DFT results

BaSr2Nb3O9 in P4/mmm, #123, -2.25% biaxial strain in the (001) plane / DFT-PBEsol / calculated band gap 0.00 eV
tetragonal CaTiO3 perovskite, +1.2% biaxial strain in the (001) plane / PBEsol+U / calculated band gap 2.60 eV [experiment: unstrained CaTiO3 (perovskite): band gap = 3.5 eV (approximate value)]
TaNbCN in P31m, #157 / DFT-PBEsol / calculated band gap 0.00 eV
wurtzite MgO in P63mc, +2% biaxial strain in the (10-10) plane / DFT (LDA) / calculated band gap 3.26 eV [experiment: unstrained MgO (rocksalt, Fm-3m): band gap = 7.5 eV (direct)]
C40 CrSi2 in P6_222, #180, +3% uniaxial strain along [0001] / DFT-HSE06 / calculated band gap 1.44 eV [experiment: unstrained CrSi2 (P6222): band gap = 0.3 eV (approximate value)]
cubic LiNbO3 / GW (G0W0 from PBE) / calculated band gap 2.71 eV [experiment: LiNbO3 (R3c): optical gap = 3.95 eV (taking the gap as indirect, at an unstated temperature, by optical absorption, on a near-stoichiometric single crystal)]
WTi3Se5Te3 in P3m1, #156 / rVV10 / calculated band gap 0.00 eV
NaCl in F-43m / PBE0@PBE / calculated band gap 6.91 eV [experiment: NaCl (Fm-3m): band gap = 8.8 eV (single crystal, approximate, from Wannier-Mott exciton series limit)]
Sn in Imma, -4.5% biaxial strain in the (001) plane / DFT-PBE / calculated band gap 0.00 eV [experiment: unstrained Sn (α): band gap = 0.0 eV (300 K, direct)]
β-Si3N4, -1.6% biaxial strain in the (10-10) plane / DFT-PBEsol / calculated band gap 4.40 eV [experiment: unstrained Si3N4 (γ, spinel, Fd-3m): band gap = 5.05 eV (direct)]
Co2PtPd in Pmmm, #47 / DFT-PBEsol / calculated band gap 0.00 eV
ZrNbSi4 in Amm2, #38 / BLYP / calculated band gap 0.00 eV
Cs2Ag2Br3Cl3 in Fmm2, #42 / DFT-HSE06 / calculated band gap 0.00 eV
PtPd4RuSi3 in Pm, #6 / RPBE / calculated band gap 0.00 eV
Mg2AsCl in R3m, #160, +3% biaxial strain in the (0001) plane / DFT-PBEsol / calculated band gap 0.00 eV
cubic CaF2, +2.4% biaxial strain in the (001) plane, other dimensions held / mBJ / calculated band gap 10.06 eV [experiment: unstrained CaF2 (Fm-3m): band gap = 12.0 eV (298 K)]
Al2PAs in R3m, #160 / GW (G0W0 from PBEsol) / calculated band gap 2.00 eV
Sr2LaTaO6 in Pmm2, #25 / DFT-HSE06 / calculated band gap 3.82 eV
Zr3Fe4Sb2 in P-62m, #189, at 6 GPa / DFT-PBE / calculated band gap 0.00 eV
KLaFeTaO6 in F-43m, #216 / vdW-DF-C09 / calculated band gap 0.00 eV
CuAu-ordered AgInSe2 in P-4m2, #115, +1.5% biaxial strain in the (110) plane / DFT-PBE / calculated band gap 0.00 eV [experiment: unstrained AgInSe2 (I-42d): band gap = 1.2 eV (polycrystal, 295 K, optical transmittance)]
In4TeSeS2 in P3m1, #156 / GW (G0W0 from PBE) / calculated band gap 0.73 eV
AgO4I in I-42m, #121, +1% biaxial strain in the (001) plane, other dimensions held / SCAN / calculated band gap 0.36 eV [experiment: unstrained AgO4I (I41/a): band gap = 1.69 eV (direct)]
PbNiHfO4 in I4mm, #107 / rVV10 (remark: doubtful: the gap is so narrow that the bands may be crossed or inverted) / calculated band gap 0.14 eV
Hf3Zr2N5 in C2/m, #12, -1.6% uniaxial strain along [001] / DFT-PBEsol / calculated band gap 0.00 eV
Cs2ZrCl3Br3 in R3m, #160, at 3 GPa / DFT-HSE06 / calculated band gap 3.84 eV
GaAlAsSb in P3m1, #156, +2% biaxial strain in the (0001) plane / GW (G0W0 from PBE) / calculated band gap 0.49 eV
Sc2ReO5 in P4/n / DFT-PBE / calculated band gap 0.70 eV
GaAlO3 in R3m, #160, on the lattice of InAlO3 / DFT-r2SCAN / calculated band gap 2.24 eV [experiment: GaAlO3 (alloy, R-3c): band gap = 6.45 eV (film, XPS energy-loss onset)]
AgAuO in Cmme / DFT-r2SCAN / calculated band gap 0.77 eV
PtCu5Al6 in Pmmm, #47 / DFT-PBE / calculated band gap 0.00 eV
ZrNBr in Pmmn, #59 / DFT (LDA) / calculated band gap 1.71 eV